monoclinic Eu2H10Mg3 (space group No. 12) by r2SCAN -> theoretical band-gap energy 0.63 eV
monoclinic Si2Sr3Zn (space group No. 14) by HSE06 -> theoretical band-gap energy 1.03 eV
Ce2ThN3 (space group P-3m1) by HSE06 -> theoretical band-gap energy 0.00 eV
orthorhombic C7H6Cl3NO3 (space group No. 19) by r2SCAN+rVV10 -> theoretical band-gap energy 4.11 eV
3R-NbSe2 (space group R3m) by HSE06 -> theoretical band-gap energy 0.00 eV; vs measured: NbSe2 (P63/mmc): band gap = 0 eV (a metal, no gap)
monoclinic GeNb2Se4 (space group No. 14) by HSE06 -> theoretical band-gap energy 0.22 eV
SrAg2SiSe4 (space group I222) by HSE06 -> theoretical band-gap energy 0.97 eV
orthorhombic Cu2SrZn3 (space group No. 63) by r2SCAN -> theoretical band-gap energy 0.00 eV
triclinic C11H10O2 (space group No. 2) by HSE06 -> theoretical band-gap energy 3.51 eV
monoclinic TiNb2O7 (titanium niobate) (space group No. 8) by HSE06 -> theoretical band-gap energy 3.52 eV
monoclinic MnNbOF5·4H2O (space group No. 4) by HSE06 -> theoretical band-gap energy 3.57 eV
monoclinic CoF6ScTl (space group No. 12) by HSE06 -> theoretical band-gap energy 3.84 eV
Mg2TeS (space group P3m1) by HSE06 -> theoretical band-gap energy 2.40 eV
monoclinic NH4LiPO3F (ammonium lithium monofluorophosphate) (space group No. 14) by HSE06 -> theoretical band-gap energy 7.40 eV
orthorhombic KO10P3Th (space group No. 19) by HSE06 -> theoretical band-gap energy 7.23 eV
monoclinic C4H6ClN3O4 (space group No. 14) by r2SCAN+rVV10 -> theoretical band-gap energy 3.23 eV